Formula & Space group & System & measured & Theory & Volume [Å³/atom] \\
\hline
Ca$_{3}$Y$_{2}$Sb$_{4}$ & P2$_{1}$ & - & - & DFT-r2SCAN & 30.0 \\
TiCrC$_{2}$ & P6$_{3}$/mmc & spin-restricted & - & DFT-r2SCAN & 9.1 \\
NbPt$_{3}$ & Pm-3m & - & NbPt3 (P21/m): volume = 15.35 Å³/atom (diffraction) & DFT-r2SCAN & 15.7 \\
YFe & Cmcm & - & - & DFT-r2SCAN & 22.1 \\
MnRu2Se5 & R3m & - & - & r2SCAN+rVV10 & 21.2 \\
NiPd$_{6}$Se$_{4}$ & P2$_{1}$2$_{1}$2 & - & - & DFT-r2SCAN & 17.2 \\
Pd$_{3}$B$_{2}$ & C2/m & - & - & DFT-r2SCAN & 11.2 \\
MnTiN & P4/nmm & - & - & DFT-r2SCAN & 11.2 \\